First-principles data

Q: What does DFT (PBEsol) give for nickel trialuminide [Pmmm]?
A: The bulk modulus B0 is 117 GPa.

Q: What does DFT (r2SCAN) give for Lu2Ni3Ru [R-3m] (-3.6% biaxial strain in (10-10), no Poisson relaxation) (remark: without LO-TO splitting)?
A: The highest phonon wavenumber at q = 0 (without LO–TO splitting) is 342 cm-1.

Q: What does DFT (PBEsol) give for NdPt3Rh2 [Cmmm]?
A: The net spin moment is 0.49 μB/atom.

Task: estimate the WC result for CdH6Pt [R-3].
Answer: CBM effective mass 0.35 m₀

Task: estimate the DFT (r2SCAN) result for CdSSe5Zn5 [Cm] (under +1.2% shear between [001] and [010]).
Answer: calculated E_gap 1.75 eV

Task: estimate the EV93 result for Ca2Sb2Sr [P-3m1] (constrained to the SrCa2As2 lattice).
Answer: calculated direct gap Eg,dir 1.818 eV

Task: estimate the DFT (r2SCAN) result for MgLa2SiO6 [C2/m].
Answer: ⟨d⟩ from the Si site to its 6 NNs 1.795 Å

Q: What does hybrid DFT (HSE06) give for Ba2Rh2Si5Ge [Amm2]?
A: The calculated E_gap is 0.00 eV.

Q: What does PET-OMat-S (machine-learned potential) give for L10 PtV ((100) in-plane biaxial strain of +3%) (remark: without LO-TO splitting)?
A: The highest phonon wavenumber at q = 0 (without LO–TO splitting) is 185 cm-1.

Q: What does rev-vdW-DF2 give for Ag2BaGe2 [I4/mmm]?
A: The average volume per atom is 23.7 Å^3/atom.
In experiments on it, the volume is 22.42 Å³/atom (diffraction).

Task: estimate the PET-OMAD-S (machine-learned potential) result for Cu2HgSiS4 [I-42m].
Answer: formation enthalpy -0.45 eV/atom

Task: estimate the DFT (PBEsol) result for CHfNTa [Pmma] (constrained to the HfZrCN lattice).
Answer: ρ(300 K) 37.9 uOhm cm

Task: estimate the DFT (r2SCAN) result for H6PdPt [R-3].
Answer: cell length a 4.531 Å, lattice constant c 11.52 Å, ρ 7.481 g/cm3 and average nearest-neighbor distance 1.681 Å

Q: What does LAK give for Al4Ir5Zn [P4/mmm] (remark: doubtful: it includes the strain energy of another functional's geometry)?
A: The formation enthalpy is -0.96 eV/atom.

Task: estimate the HSE12 result for GeMg4Pd2Sn [P-6m2].
Answer: DOS within ~0.2 eV of EF 0.189 states/eV per atom

Q: What does DFT (PBEsol) give for Cd3Se4Zn [P-43m] (at 10 GPa)?
A: The extraordinary minus ordinary refractive index is 0.000 and the lowest zone-center optical phonon frequency (negative if imaginary) is -25.09 cm-1.

Q: What does DFT (PBEsol) give for AlSiP [R3m]?
A: The average volume per atom is 20.4 Å^3/atom.

Q: What does DFT (LDA) give for Cd4Hg2S4SeTe [P1] ((001) in-plane biaxial strain of +3%)?
A: The average volume per atom is 27.2 Å^3/atom.

Task: estimate the DFT (PBEsol) result for Ti4Ru3Al [Pmmm].
Answer: average volume per atom 14.5 Å^3/atom

Q: What does vdW-DF-C09 give for CuInY [P6_3/mmc]?
A: The formation enthalpy is -0.39 eV/atom.

Task: estimate the rev-vdW-DF2 result for NbWSSe3 [P3m1].
Answer: calculated E_gap 0.00 eV

Task: estimate the DFT (LDA) result for CsSSbTe [R3m].
Answer: calculated direct gap Eg,dir 1.464 eV

Q: What does SCAN+rVV10 give for TaRuAs [F-43m]?
A: The hole effective mass (harmonic mean over directions) is 0.593 m₀.

Q: What does DFT (r2SCAN) give for AlRu2Sc3 [P4/mmm] (constrained to the MgSc3Ru2 lattice)?
A: The ρλ along the c-axis is 13.32 10⁻¹⁶ Ω m².

Task: estimate the DFT (r2SCAN) result for Ba2IrO4 [I4/mmm] (uniaxial strain ε = -0.5% along [110]) (remark: without LO-TO splitting).
Answer: highest phonon wavenumber at q = 0 (without LO–TO splitting) 559 cm-1

Task: estimate the r2SCAN+D3(BJ) result for SeTeTi3 [Cmcm].
Answer: calculated E_gap 0.00 eV

Task: estimate the DFT (r2SCAN) result for Ge3SSe2Y6 [C2/m] ((001) in-plane biaxial strain of +0.75%).
Answer: calculated E_gap 0.00 eV

Task: estimate the DFT (r2SCAN) result for LaAgMo2O8 [I-4] (+3% biaxial strain in the (001) plane).
Answer: calculated direct gap Eg,dir 2.888 eV

Q: What does SevenNet-l3i5 (machine-learned potential) give for Ga2SiSe [I-42d] (-1% biaxial strain in the (100) plane)?
A: The strain energy is 1.032 meV per atom and the mean in-plane normal stress in the tension-positive convention is -0.675 GPa.

Q: What does DFT (r2SCAN) give for ZnCd3P8 [P1]?
A: The static dielectric constant is 10.5.

Q: What does DFT (PBEsol) give for AlAs3In4P2 [R3m]?
A: The Voigt–Reuss–Hill shear modulus is 30.95 GPa, the isotropic Young's modulus in the Voigt–Reuss–Hill (VRH) scheme is 79.73 GPa, the elastic modulus C11 is 110.2 GPa, the elastic modulus C12 is 42.02 GPa and the elastic modulus C13 is 35.41 GPa.

Task: estimate the DFT (PBEsol) result for NbRe3 [P4_2/mmc].
Answer: average volume per atom 15.3 Å^3/atom